DFT results

bismuthinite (bismuth sulphide) | HSE06, corrected for spin-orbit coupling | calculated Eg: 1.60 eV; vs expt.: band gap 1.3 eV (direct)
NaIn(TeO3)2 (space group Pbca) | LAK | volume: 15.6 Å³ per atom; vs expt.: volume 14.96 Å³/atom (298 K, diffraction)
alpha-stannous selenide (space group Pnma, no. 62) | BEEF-vdW | cell parameter a: 12.069 Å | cell length b: 4.229 Å | lattice constant c: 4.708 Å; vs expt.: a = 11.48, b = 4.15, c = 4.43 Å (orthorhombic Pnma layered, ceramic, 300 K, Pnma setting, XRD, on the paper's own axes)
orthorhombic barium dibromide | DFT (LDA) | volume: 31.2 Å³ per atom; vs expt.: volume 33.90 Å³/atom (diffraction)
α-BIBO (space group C2, no. 5) | r2SCANh | electronic dielectric constant: 3.21; vs expt.: electronic permittivity 2.9 (monoclinic, single crystal, along b, 300 K, polarized IR reflectivity)
Rb4Ge(P2S6)2 (space group C2/c, no. 15), based on the r²SCAN-rVV10 crystal structure | DD-r2SCANH with spin-orbit coupling | calculated Eg: 4.08 eV; vs expt.: Rb4Ge(P2S6)2 (monoclinic): band gap 3.0 eV
tetragonal zinc(II) fluoride | DFT-r2SCAN (remark: the highest polar mode's) | zone-center transverse-optic mode frequency ωTO: 397 1/cm
CdI2-type cobaltous iodide, at the r2SCAN+U+rVV10 geometry | r2SCANh | calculated Eg: 2.31 eV
Hg2SO4 (space group P2/c) | DFT-PBEsol | cell parameter a: 6.248 Å | cell length b: 4.511 Å | lattice constant c: 8.430 Å | crystallographic angle β: 92.43 deg; vs expt.: a = 6.28, b = 4.427, c = 8.367 Å (X-ray diffraction, on the paper's own axes)
Cs2Ba3(P2O7)2 (space group P212121) | revPBE | volume: 19.3 Å³ per atom; vs expt.: volume 17.60 Å³/atom (296 K, diffraction)
hexagonal Mn5Si3 (space group P63/mcm) | revPBE | cell parameter a: 6.947 Å | lattice constant c: 4.827 Å; vs expt.: a = 6.912, c = 4.812 Å
chalcopyrite CuAlS2 (space group I-42d), on the r2SCAN structure | LC-ωPBE | calculated Eg: 7.92 eV; vs expt.: band gap 3.45 eV